Computed values

Q: What does MS1 give for LiInTe<sub>2</sub> (P-3m1, trigonal)?
A: The volume is 27.0 Å³ per atom.

Q: What does PET-OMat-S (machine-learned potential) give for Mg2Cd3HgSe6 (P3m1)?
A: The volume is 29.0 Å³ per atom.

Task: estimate the PET-OMat-S (machine-learned potential) result for NbVSe5 (C2).
Answer: volume 22.7 Å³ per atom

Task: estimate the HSE06 result for InAlPAs (Pmm2) (+1.5% uniaxial strain along [001]).
Answer: volume 24.3 Å³ per atom

Q: What does PBEsol give for HfZr<sub>2</sub>Cu (P4/mmm, tetragonal)?
A: The volume is 19.3 Å³ per atom.

Q: What does PET-OMat-S (machine-learned potential) give for AuSiAs (R3m)?
A: The volume is 23.6 Å³ per atom.

Experiment gives Li3BN2 (P42/mnm) at ambient pressure a volume of 9.45 Å³/atom (diffraction).
Task: estimate the SOGGA result for alpha-Li<sub>3</sub>BN<sub>2</sub> (pressure: 15 GPa).
Answer: volume 7.8 Å³ per atom

Task: estimate the r²SCAN result for CaAgZnAl<sub>2</sub> (Imm2, orthorhombic).
Answer: volume 20.1 Å³ per atom

Task: estimate the r²SCAN result for ZnCoB (P4/nmm, tetragonal).
Answer: volume 10.2 Å³ per atom

Task: estimate the r2SCAN+D4+SOC result for ordered Cd<sub>0.5</sub>Zn<sub>0.5</sub>S<sub>0.875</sub>Se<sub>0.125</sub> (P3m1, trigonal).
Answer: volume 22.5 Å³ per atom

Q: What does MACE-MPA-0+D3(BJ) (machine-learned potential) give for Ga<sub>3</sub>NP<sub>2</sub> (Imm2, orthorhombic) ((001) plane strained biaxially by +1.6%)?
A: The volume is 17.1 Å³ per atom.

In experiments on unstrained Ca3SnO (Pm-3m), the volume is 22.59 Å³/atom (diffraction).
Q: What does optB88-vdW give for antiperovskite Ca<sub>3</sub>SnO (Pm-3m, cubic) ((111) plane strained biaxially by +1.5%)?
A: The volume is 22.7 Å³ per atom.

Q: What does PET-OMAD-S (machine-learned potential) give for CdHf<sub>3</sub>N<sub>4</sub> (Pm-3m, cubic)?
A: The volume is 11.7 Å³ per atom.

Q: What does rVV10 give for HfSeTe (P3m1) (+2.4% uniaxial strain along [11-20])?
A: The volume is 28.8 Å³ per atom.

Q: What does PBEsol give for CaZnIn (I4/mmm, tetragonal)?
A: The volume is 24.2 Å³ per atom.

Q: What does PBEsol give for ordered In<sub>0.6</sub>Ga<sub>0.4</sub>As<sub>0.2</sub>Sb<sub>0.8</sub> (R3m, rhombohedral)?
A: The volume is 30.9 Å³ per atom.

Task: estimate the PBEsol result for ordered Ga<sub>0.25</sub>Al<sub>0.75</sub>N (P-43m, cubic) ((111) plane strained biaxially by +0.75%).
Answer: volume 10.8 Å³ per atom

Q: What does r²SCAN give for Pd2Si3 (P63/mmc) (+1.2% uniaxial strain along [0001])?
A: The volume is 15.8 Å³ per atom.

Task: estimate the LDA result for WNi2Pt2 (C2/m).
Answer: volume 13.0 Å³ per atom

Q: What does r²SCAN give for Ir2PtNi (I-4m2)?
A: The volume is 13.6 Å³ per atom.

Task: estimate the r2SCAN+rVV10 result for Sr<sub>6</sub>S<sub>5</sub>Te (C2/m, monoclinic).
Answer: volume 28.8 Å³ per atom

Q: What does MACE-MPA-0+D3(BJ) (machine-learned potential) give for ordered In<sub>0.75</sub>Ga<sub>0.25</sub>Se (R3m, rhombohedral) (uniaxial strain ∥ [11-20]: +1.6%)?
A: The volume is 29.1 Å³ per atom.

Task: estimate the r²SCAN result for ordered BaMg<sub>0.5</sub>Cd<sub>0.5</sub>Pt<sub>2</sub>In (C222, orthorhombic).
Answer: volume 23.7 Å³ per atom

Task: estimate the PET-OMAD-S (machine-learned potential) result for Pb3ZnSe2Te2 (R-3m).
Answer: volume 27.9 Å³ per atom

Measurements on unstrained V (Im-3m) find a volume of 13.73 Å³/atom (diffraction).
Q: What does MEAM (force field) give for V (Im-3m) (+1.5% uniaxial strain along [111])?
A: The volume is 14.0 Å³ per atom.

Q: What does r²SCAN give for HgBi<sub>2</sub> (P-3m1, trigonal)?
A: The volume is 33.8 Å³ per atom.

Q: What does LDA give for MoOBr<sub>2</sub>Cl<sub>2</sub> (P1, triclinic)?
A: The volume is 21.6 Å³ per atom.

Q: What does PET-OMat-S+D3(BJ) (machine-learned potential) give for Hf<sub>2</sub>SnSSe<sub>5</sub> (Cm, monoclinic)?
A: The volume is 24.6 Å³ per atom.

Q: What does HSE06 give for LiNbO3-type ZnTiO<sub>3</sub> (R3c, rhombohedral)?
A: The volume is 10.3 Å³ per atom.

Task: estimate the PET-OMat-S (machine-learned potential) result for CaLuTeSe (R3m, rhombohedral).
Answer: volume 26.8 Å³ per atom

Q: What does HSE12s give for SrHg<sub>2</sub>Mg<sub>2</sub> (I4/mmm, tetragonal)?
A: The volume is 27.1 Å³ per atom.

Q: What does PBEsol give for ordered In<sub>0.6</sub>Ga<sub>0.2</sub>Al<sub>0.2</sub>As (Cm, monoclinic)?
A: The volume is 25.9 Å³ per atom.